C8H10 [Pbca], -1.5% biaxial strain in the (100) plane by HSE06+D3 (remark: doubtful: two programs disagree under rVV10) -> unit-cell edge length c 6.861 Å; vs experiment: C8H10 (Pbca): a = 5.953, b = 16.743, c = 7.059 Å (150 K, diffraction, on the paper's own axes)
Sr4Ir4Ga2SiGe [I4mm], +1.2% uniaxial strain along [100] by r2SCAN -> unit-cell edge length c 15.20 Å, mass density 8.036 g/cc, average nearest-neighbor distance ⟨dNN⟩ 2.697 Å, shortest Si–X distance (X in the first shell) 2.398 Å, maximum distance from Si to its first-shell neighbors 2.398 Å, average transverse strain -0.420 %
SrAg2SeTe [P3m1], +3% biaxial strain in the (10-10) plane by HSE06 -> unit-cell edge length c 7.712 Å, mass density 5.998 g/cc, average nearest-neighbor distance ⟨dNN⟩ 2.885 Å, shortest Te–X distance (X in the first shell) 2.873 Å, maximum distance from Te to its first-shell neighbors 2.886 Å, strain perpendicular to the (10-10) plane -2.496 %
Au6CuAl2 [C2/m, No. 12], under biaxial strain of +1.2% in the (001) plane by r2SCAN (remark: doubtful) -> unit-cell edge length c 7.590 Å, strain perpendicular to the (001) plane -1.557 %
Co2CuAl3 [P4/mmm, No. 123], under biaxial strain of +1.5% in the (100) plane by r2SCAN -> unit-cell edge length c 8.994 Å, mass density 6.051 g/cc, average nearest-neighbor distance ⟨dNN⟩ 2.478 Å, shortest Co–X distance (X in the first shell) 2.454 Å, maximum distance from Co to its first-shell neighbors 2.470 Å, strain perpendicular to the (100) plane -1.153 %
scheelite-type BaWO4, under biaxial strain of +2% in the (100) plane by HSE06 -> unit-cell edge length c 12.97 Å, mass density 6.162 g/cc, average nearest-neighbor distance ⟨dNN⟩ 1.949 Å, shortest O–X distance (X in the first shell) 1.783 Å, maximum distance from O to its first-shell neighbors 1.786 Å, strain perpendicular to the (100) plane -2.034 %; vs experiment: unstrained BaWO4 (I41/a): a = 5.61, c = 12.71 Å; unstrained BaWO4 (tetragonal, I41/a): density = 6.4 g/cm³
Zn3Ga2Se6 [R3, No. 146], under biaxial strain of -2% in the (10-10) plane by r2SCAN -> unit-cell edge length c 18.96 Å, mass density 5.233 g/cc, average nearest-neighbor distance ⟨dNN⟩ 2.397 Å, shortest Ga–X distance (X in the first shell) 2.409 Å, maximum distance from Ga to its first-shell neighbors 2.423 Å, strain perpendicular to the (10-10) plane 1.560 %
KAgC2N2 [R-3m, No. 166] by HSE06 -> unit-cell edge length c 27.87 Å, mass density 2.170 g/cc, average nearest-neighbor distance ⟨dNN⟩ 1.598 Å; vs experiment: KAgC2N2 (P-31c): density = 2.36 g/cm³ (298 K)
SrCu2O2 [I4_1/amd, No. 141], under biaxial strain of +1% in the (100) plane by HSE06 -> unit-cell edge length c 9.932 Å, mass density 5.453 g/cc, average nearest-neighbor distance ⟨dNN⟩ 1.976 Å, shortest O–X distance (X in the first shell) 1.848 Å, maximum distance from O to its first-shell neighbors 1.855 Å, strain perpendicular to the (100) plane -0.962 %; vs experiment: unstrained SrCu2O2 (I41/amd): a = 5.469, c = 9.826 Å (powder), density = 5.51 g/cm³ (single crystal, direct density measurement)
Pb2HgO2Cl2 [C2/m], -1.2% biaxial strain in the (010) plane by r2SCAN+rVV10 (remark: doubtful: two programs disagree under rev-vdW-DF2) -> unit-cell edge length c 7.734 Å, shortest Hg–X distance (X in the first shell) 2.049 Å, maximum distance from Hg to its first-shell neighbors 2.049 Å
Co2TaSi2 [I4/mmm, No. 139], under biaxial strain of +2.4% in the (100) plane by r2SCAN -> unit-cell edge length c 9.897 Å, mass density 9.213 g/cc, average nearest-neighbor distance ⟨dNN⟩ 2.329 Å, shortest Ta–X distance (X in the first shell) 2.800 Å, maximum distance from Ta to its first-shell neighbors 3.112 Å, strain perpendicular to the (100) plane -2.067 %
Rb2LiAuH6 [I4/mmm, No. 139], uniaxial [100] strain of -1% by HSE06 -> unit-cell edge length c 10.05 Å, mass density 3.855 g/cc, average nearest-neighbor distance ⟨dNN⟩ 1.937 Å, shortest H–X distance (X in the first shell) 1.633 Å, maximum distance from H to its first-shell neighbors 1.777 Å
WMo2O8 [P-3m1, No. 164], under biaxial strain of +1% in the (001) plane by rev-vdW-DF2 -> unit-cell edge length c 6.001 Å, mass density 4.889 g/cc, average nearest-neighbor distance ⟨dNN⟩ 1.801 Å, shortest W–X distance (X in the first shell) 1.948 Å, maximum distance from W to its first-shell neighbors 1.948 Å, strain perpendicular to the (001) plane -2.052 %
BaCuO2 [P4/nmm, No. 129] by r2SCAN (remark: doubtful) -> unit-cell edge length c 7.804 Å
KLaSn2O6 [P4/mmm, No. 123], uniaxial [100] strain of +1.2% by r2SCAN -> unit-cell edge length c 8.143 Å, mass density 6.282 g/cc, average nearest-neighbor distance ⟨dNN⟩ 2.188 Å, shortest O–X distance (X in the first shell) 2.004 Å, maximum distance from O to its first-shell neighbors 2.071 Å, average transverse strain -0.258 %
Fe3B2 [P4/mbm], at 1.5 GPa by PBEsol (remark: doubtful) -> unit-cell edge length c 2.828 Å
ordered BaCl1.5Br0.5 [P-3m1, No. 164] by HSE06 (remark: doubtful: two programs disagree under PBEsol) -> unit-cell edge length c 7.629 Å
Mn6ZnSnN2 [P4/mmm, No. 123], uniaxial [100] strain of +2% by r2SCAN -> unit-cell edge length c 8.039 Å, mass density 6.809 g/cc, average nearest-neighbor distance ⟨dNN⟩ 2.172 Å, shortest N–X distance (X in the first shell) 1.980 Å, maximum distance from N to its first-shell neighbors 2.054 Å, average transverse strain -0.470 %
BaRh2Sn [P6_3/mmc, No. 194], under biaxial strain of -2% in the (10-10) plane by r2SCAN -> unit-cell edge length c 10.97 Å, mass density 7.791 g/cc, average nearest-neighbor distance ⟨dNN⟩ 2.762 Å, shortest Ba–X distance (X in the first shell) 3.133 Å, maximum distance from Ba to its first-shell neighbors 3.133 Å, strain perpendicular to the (10-10) plane 1.270 %
Mg2RhCuO6 [R3, No. 146], uniaxial [11-20] strain of +3% by r2SCAN -> unit-cell edge length c 13.32 Å, mass density 5.153 g/cc, average nearest-neighbor distance ⟨dNN⟩ 1.952 Å, shortest Rh–X distance (X in the first shell) 1.923 Å, maximum distance from Rh to its first-shell neighbors 2.021 Å, average transverse strain -0.955 %
LiAlSe2 [I-42d, No. 122], uniaxial [100] strain of -2.4% by HSE06 -> unit-cell edge length c 10.91 Å, mass density 3.471 g/cc, average nearest-neighbor distance ⟨dNN⟩ 2.428 Å, shortest Li–X distance (X in the first shell) 2.539 Å, maximum distance from Li to its first-shell neighbors 2.540 Å, average transverse strain 0.812 %
HfNi2Si2 [I4/mmm, No. 139], uniaxial [100] strain of +0.75% by r2SCAN -> unit-cell edge length c 9.576 Å, mass density 8.759 g/cc, average nearest-neighbor distance ⟨dNN⟩ 2.371 Å, shortest Hf–X distance (X in the first shell) 2.879 Å, maximum distance from Hf to its first-shell neighbors 3.049 Å, average transverse strain -0.231 %
vysotskite (PdS) [P42/m], +1.2% uniaxial strain along [100] by HSE06 -> unit-cell edge length c 6.594 Å, mass density 6.664 g/cc, average nearest-neighbor distance ⟨dNN⟩ 2.328 Å, shortest Pd–X distance (X in the first shell) 2.313 Å, maximum distance from Pd to its first-shell neighbors 2.358 Å, average transverse strain -0.395 %; vs experiment: unstrained PdS (tetragonal, P42/m): a = 6.43, c = 6.63 Å; unstrained PdS (vysotskite, P42/m): density = 6.731 g/cm³ (from unit cell)
ordered TiP0.5Sb0.5 [P6_3/mmc, No. 194], uniaxial [11-20] strain of +1% by r2SCAN -> unit-cell edge length c 12.52 Å, mass density 5.694 g/cc, average nearest-neighbor distance ⟨dNN⟩ 2.543 Å, shortest Sb–X distance (X in the first shell) 2.815 Å, maximum distance from Sb to its first-shell neighbors 2.821 Å, average transverse strain -0.270 %